DFT results

Compound	Space group	lab value	Method	Remark	Highest zone-center phonon frequency [cm⁻¹]
double perovskite Ba₂O₆SbSc	-	-	r²SCAN	without LO-TO splitting	748
Rb2SiF6	P-3m1	Rb2SiF6 (Fm-3m): highest zone-centre phonon 732 cm⁻¹ (powder, infrared absorption in Nujol mull)	GGA-PBEsol	without LO-TO splitting	697
elpasolite AlF₆K₂Li	-	-	r²SCAN	without LO-TO splitting	572
F₆K₂Sn	No. 164	-	r²SCAN	without LO-TO splitting	573